Simulation summary

K2CdGeSe4 [I-4] by r²SCAN+rVV10 shifted to the HSE06 gap -> refractive index in the long-wavelength limit 2.27, optical permittivity ε_opt 5.17, real refractive index (589 nm) 2.45, birefringence in the long-wavelength limit 0.170, 589 nm birefringence 0.167, energy at which direct absorption first reaches 1 per micrometre 2.60 eV
Rb2NiCrS4 [Fddd] by r²SCAN+rVV10 shifted to the HSE06 gap -> refractive index in the long-wavelength limit 2.62, optical permittivity ε_opt 6.85, real refractive index (589 nm) 2.89, birefringence in the long-wavelength limit 0.769, 589 nm birefringence 1.520, energy at which direct absorption first reaches 1 per micrometre 1.27 eV
Cd3 Hg1 Te4 [I4̄2m] by r²SCAN+rVV10 shifted to the HSE06 gap -> refractive index in the long-wavelength limit 2.85, optical permittivity ε_opt 8.15, real refractive index (589 nm) 3.18, birefringence in the long-wavelength limit 0.003, 589 nm birefringence 0.010, energy at which direct absorption first reaches 1 per micrometre 1.18 eV
Au1 Ba2 P1 [R3̄m] by r²SCAN+rVV10 shifted to the HSE06 gap -> refractive index in the long-wavelength limit 3.08, optical permittivity ε_opt 9.48, real refractive index (589 nm) 3.90, birefringence in the long-wavelength limit 0.158, 589 nm birefringence 0.138, energy at which direct absorption first reaches 1 per micrometre 1.18 eV
CmH₂At [R3̄m] by r²SCAN+rVV10 shifted to the HSE06 gap -> refractive index in the long-wavelength limit 2.49, optical permittivity ε_opt 6.22, real refractive index (589 nm) 2.65, birefringence in the long-wavelength limit 0.012, 589 nm birefringence 0.037, energy at which direct absorption first reaches 1 per micrometre 3.00 eV
Ce2 K3 Se6 U1 [C2/m] by r²SCAN+rVV10 shifted to the HSE06 gap -> refractive index in the long-wavelength limit 2.36, optical permittivity ε_opt 5.58, real refractive index (589 nm) 2.17, birefringence in the long-wavelength limit 0.266, 589 nm birefringence 0.065, energy at which direct absorption first reaches 1 per micrometre 1.25 eV
RbNaI2 [R-3m] by r²SCAN shifted to the HSE06 gap + SOC -> refractive index in the long-wavelength limit 1.78, optical permittivity ε_opt 3.15, real refractive index (589 nm) 1.82, birefringence in the long-wavelength limit 0.008, 589 nm birefringence 0.009, Abbe number V_d 25
Bi2 Ca1 O4 [C2/m] by r²SCAN shifted to the HSE06 gap -> refractive index in the long-wavelength limit 2.15, optical permittivity ε_opt 4.61, real refractive index (589 nm) 2.23, birefringence in the long-wavelength limit 0.146, 589 nm birefringence 0.160, Abbe number V_d 19
copper(I) tetraiodomercurate(II) (Cu₂HgI₄) [P4̄2m] by r²SCAN+rVV10 shifted to the HSE06 gap -> refractive index in the long-wavelength limit 2.44, optical permittivity ε_opt 5.97, real refractive index (589 nm) 2.69, birefringence in the long-wavelength limit 0.033, 589 nm birefringence 0.082, energy at which direct absorption first reaches 1 per micrometre 1.50 eV [lab value: Cu2HgI4 (I-42m): refractive index = 2.168 (film, at 1064 nm)]
Rb2 S7 Sb4 [P1̄] by r²SCAN+rVV10 shifted to the HSE06 gap -> refractive index in the long-wavelength limit 2.53, optical permittivity ε_opt 6.41, real refractive index (589 nm) 2.79, birefringence in the long-wavelength limit 0.360, 589 nm birefringence 0.504, Abbe number V_d 6.7
vanadium dioxide (VO₂) [P1̄] by r²SCAN+U shifted to the HSE06 gap -> refractive index in the long-wavelength limit 2.45, optical permittivity ε_opt 6.01, real refractive index (589 nm) 2.75, birefringence in the long-wavelength limit 0.392, 589 nm birefringence 0.600, energy at which direct absorption first reaches 1 per micrometre 2.35 eV [lab value: VO2 (P21/c): refractive index = 2.76 (at 3400 nm), electronic permittivity = 9.7]
C₁₈H₁₈O₂ [P1̄] by r²SCAN+rVV10 shifted to the HSE06 gap -> refractive index in the long-wavelength limit 1.75, optical permittivity ε_opt 3.07, real refractive index (589 nm) 1.79, birefringence in the long-wavelength limit 0.367, 589 nm birefringence 0.412, Abbe number V_d 26
Cs2AgPdCl5 [P4/mmm] by r²SCAN+rVV10 shifted to the HSE06 gap -> refractive index in the long-wavelength limit 2.06, optical permittivity ε_opt 4.23, real refractive index (589 nm) 2.44, birefringence in the long-wavelength limit 0.340, 589 nm birefringence 0.755, energy at which direct absorption first reaches 1 per micrometre 2.18 eV
As1 S2 [C2/m] by r²SCAN+rVV10 shifted to the HSE06 gap -> refractive index in the long-wavelength limit 3.47, optical permittivity ε_opt 12.1, real refractive index (589 nm) 4.52, birefringence in the long-wavelength limit 0.995, 589 nm birefringence 2.218, energy at which direct absorption first reaches 1 per micrometre 1.98 eV
Ag2 F11 La1 [Ibam] by r²SCAN shifted to the HSE06 gap -> refractive index in the long-wavelength limit 1.84, optical permittivity ε_opt 3.40, real refractive index (589 nm) 2.01, birefringence in the long-wavelength limit 0.277, 589 nm birefringence 0.375, energy at which direct absorption first reaches 1 per micrometre 2.16 eV
Ca3V2Si4O14 [C2/c] by r²SCAN+U shifted to the HSE06 gap -> refractive index in the long-wavelength limit 1.74, optical permittivity ε_opt 3.03, real refractive index (589 nm) 1.76, birefringence in the long-wavelength limit 0.056, 589 nm birefringence 0.064, Abbe number V_d 48
Cl3 F1 H2 K6 [C2/m] by r²SCAN+rVV10 shifted to the HSE06 gap -> refractive index in the long-wavelength limit 1.54, optical permittivity ε_opt 2.39, real refractive index (589 nm) 1.57, birefringence in the long-wavelength limit 0.007, 589 nm birefringence 0.006, Abbe number V_d 36
Co1 Np3 O12 Tl2 [C2/m] by r²SCAN shifted to the HSE06 gap -> refractive index in the long-wavelength limit 2.24, optical permittivity ε_opt 5.03, real refractive index (589 nm) 2.35, birefringence in the long-wavelength limit 0.095, 589 nm birefringence 0.102, energy at which direct absorption first reaches 1 per micrometre 2.75 eV
Ag3 Au1 S2 [I4₁32] by r²SCAN shifted to the HSE06 gap -> refractive index in the long-wavelength limit 3.07, optical permittivity ε_opt 9.43, real refractive index (589 nm) 3.50, energy at which direct absorption first reaches 1 per micrometre 1.39 eV, calculated blueshift of the absorption onset from the bandgap 0.26 eV, energy at which direct absorption first reaches 10 per micrometre 1.96 eV
C15H12F2O2 [P-1] by r²SCAN+rVV10 shifted to the HSE06 gap -> refractive index in the long-wavelength limit 1.74, optical permittivity ε_opt 3.04, real refractive index (589 nm) 1.79, birefringence in the long-wavelength limit 0.240, 589 nm birefringence 0.269, Abbe number V_d 20
Ba2 O6 Pb1 Zr1 [Fm3̄m] by r²SCAN shifted to the HSE06 gap -> refractive index in the long-wavelength limit 2.07, optical permittivity ε_opt 4.30, real refractive index (589 nm) 2.13, Abbe number V_d 28, energy at which direct absorption first reaches 1 per micrometre 4.65 eV, calculated blueshift of the absorption onset from the bandgap 0.81 eV
CeYH2Br4 [P-6m2] by r²SCAN+rVV10 shifted to the HSE06 gap -> refractive index in the long-wavelength limit 1.90, optical permittivity ε_opt 3.61, real refractive index (589 nm) 1.93, birefringence in the long-wavelength limit 0.068, 589 nm birefringence 0.077, Abbe number V_d 42
Ga1 O12 Pu3 Rb2 [C2/m] by r²SCAN shifted to the HSE06 gap -> refractive index in the long-wavelength limit 2.17, optical permittivity ε_opt 4.70, real refractive index (589 nm) 2.38, birefringence in the long-wavelength limit 0.171, 589 nm birefringence 0.385, energy at which direct absorption first reaches 1 per micrometre 2.47 eV
Cu1 S2 Sc1 [C2/m] by r²SCAN shifted to the HSE06 gap -> refractive index in the long-wavelength limit 2.79, optical permittivity ε_opt 7.78, real refractive index (589 nm) 3.25, birefringence in the long-wavelength limit 0.190, 589 nm birefringence 0.284, energy at which direct absorption first reaches 1 per micrometre 2.23 eV
Mg7SBr12 [R-3] by r²SCAN+rVV10 shifted to the HSE06 gap -> refractive index in the long-wavelength limit 1.89, optical permittivity ε_opt 3.58, real refractive index (589 nm) 1.93, birefringence in the long-wavelength limit 0.004, 589 nm birefringence 0.004, Abbe number V_d 34
F1 Mo1 Na1 O3 [P2₁/m] by r²SCAN shifted to the HSE06 gap -> refractive index in the long-wavelength limit 1.91, optical permittivity ε_opt 3.66, real refractive index (589 nm) 1.96, birefringence in the long-wavelength limit 0.169, 589 nm birefringence 0.187, Abbe number V_d 25
Cl5 Co1 Tl3 [I4/mcm] by r²SCAN+U+rVV10 shifted to the HSE06 gap -> refractive index in the long-wavelength limit 2.03, optical permittivity ε_opt 4.13, real refractive index (589 nm) 2.10, birefringence in the long-wavelength limit 0.037, 589 nm birefringence 0.044, Abbe number V_d 22
C₂H₁₂B₂N₂ [P2₁/c] by r²SCAN+rVV10 shifted to the HSE06 gap -> refractive index in the long-wavelength limit 1.62, optical permittivity ε_opt 2.63, real refractive index (589 nm) 1.64, birefringence in the long-wavelength limit 0.028, 589 nm birefringence 0.030, Abbe number V_d 62
Ga1 N1 O1 Zn1 [Pmc2₁] by r²SCAN shifted to the HSE06 gap -> refractive index in the long-wavelength limit 2.13, optical permittivity ε_opt 4.52, real refractive index (589 nm) 2.27, birefringence in the long-wavelength limit 0.029, 589 nm birefringence 0.065, energy at which direct absorption first reaches 1 per micrometre 2.00 eV
Ce1 Dy1 S3 [Pnma] by r²SCAN shifted to the HSE06 gap -> refractive index in the long-wavelength limit 2.60, optical permittivity ε_opt 6.78, real refractive index (589 nm) 2.65, birefringence in the long-wavelength limit 0.128, 589 nm birefringence 0.052, energy at which direct absorption first reaches 1 per micrometre 1.58 eV
In1 S21 Si3 Y9 [R3] by r²SCAN shifted to the HSE06 gap -> refractive index in the long-wavelength limit 2.52, optical permittivity ε_opt 6.35, real refractive index (589 nm) 2.65, birefringence in the long-wavelength limit 0.006, 589 nm birefringence 0.004, Abbe number V_d 15
As2 K5 Rb1 [P3m1] by r²SCAN+rVV10 shifted to the HSE06 gap -> refractive index in the long-wavelength limit 2.55, optical permittivity ε_opt 6.52, real refractive index (589 nm) 3.27, birefringence in the long-wavelength limit 0.183, 589 nm birefringence 0.189, energy at which direct absorption first reaches 1 per micrometre 0.87 eV